First-principles data

Pb2(BF4)IF2 (space group Cm) by optB86b-vdW -> ΔE_f -2.38 eV/atom
Sr6Sn2Ge (space group P-62m) by r2SCAN -> ΔE_f -0.68 eV/atom
NbVBr2Cl2 (space group P2/c) by r2SCAN+U+rVV10 -> ΔE_f -1.10 eV/atom
Dy2CoMnO6 (space group P21/m) by r2SCAN -> ΔE_f -2.86 eV/atom
AuCrO2 (space group R-3m) by r2SCAN+U -> ΔE_f -1.58 eV/atom
C7H12N2Cl2 (space group Cmcm) by r2SCAN+D4 -> ΔE_f -0.17 eV/atom
holmium oxychloride (space group R-3m) by r2SCAN+rVV10 -> ΔE_f -3.56 eV/atom [observed: HoOCl (P4/nmm): formation enthalpy = -996.3 kJ/mol, or -3.442 eV/atom (powder, average of published experimental values)]
Li2CoFe3O6 (space group C2/m) by r2SCAN+U -> ΔE_f -1.73 eV/atom
TiTaP (space group P-62m) by r2SCAN -> ΔE_f -0.90 eV/atom
Li7Sn (space group Fm-3m) by r2SCAN -> ΔE_f -0.17 eV/atom
Rb4ZnCrSe4 (space group Cmme) by PBE -> ΔE_f -0.90 eV/atom
dichromium pentoxide (space group Pmmn) by r2SCAN+U -> ΔE_f -1.71 eV/atom
CoZrCl5F (space group P1) by r2SCAN+U -> ΔE_f -1.96 eV/atom
ThTiF8 (space group Pm) by r2SCAN+rVV10 -> ΔE_f -4.00 eV/atom
potassium hexaiodotellurate (space group R-3) by r2SCAN+rVV10 -> ΔE_f -0.84 eV/atom
KAgSe (space group Cmcm) by PBE -> ΔE_f -0.70 eV/atom